DFT results

Compound  Space group  System  Method  Result  expt.
triclinic Mg3Hf5O13(101)  P1, triclinic  -  r2SCAN  E_surf 1.5 J m⁻²  -
tetragonal vanadium diantimonide  I4/mcm, tetragonal  -  PBEsol  atomic volume 20 Å³/atom  volume = 20.18 Å³/atom (293 K, diffraction)
Hf2GaAl  P21/c  (010) surface  r2SCAN  electron work function 4.6 eV  -
orthorhombic TaNiB2(151)  Cmcm, orthorhombic  -  r2SCAN  E_surf 2.9 J m⁻²  -
YNbN2  Pnma  -  r2SCAN  net magnetic moment μ 0.0 μB per atom  -
tetragonal Ti11Mo5N15  P4mm, tetragonal  -  r2SCAN  atomic volume 10 Å³/atom  -
KY2(CN)(CN2)3  P21/m  -  r2SCAN  mean surface energy of the equilibrium morphology 0.32 J m⁻²; fractional area of the dominant set of symmetry-equivalent faces on the Wulff polyhedron 60 %; equilibrium crystal shape (ECS) flatness 2.73; elongation of the equilibrium morphology 1.57; E_f of a 5 nm nanoparticle -0.740 eV atom⁻¹  -
orthorhombic YAcO3  Pnma, orthorhombic  -  HSE06  net magnetic moment μ 0.0 μB per atom  -
tetragonal Co2Pt3Cd  P4/mmm, tetragonal  -  r2SCAN  atomic volume 15 Å³/atom  -
pyrite-type SiO2  Pa-3  -  HSE06  calculated band-gap energy 6.5 eV  SiO2 (phase not stated): band gap = 9.0 eV (300 K)
monoclinic Ca2C3  C2/m, monoclinic  -  HSE06  calculated minimum direct band gap 2.00 eV  -
hexagonal Sr3Sc4Zn10  P-6m2, hexagonal  -  PBEsol  mean surface energy of the equilibrium morphology 0.64 J m⁻²; fractional area of the dominant set of symmetry-equivalent faces on the Wulff polyhedron 61 %; equilibrium crystal shape (ECS) flatness 3.13; elongation of the equilibrium morphology 1; sphericity (Wulff construction) 0.74; E_f of a 5 nm nanoparticle -0.171 eV atom⁻¹  -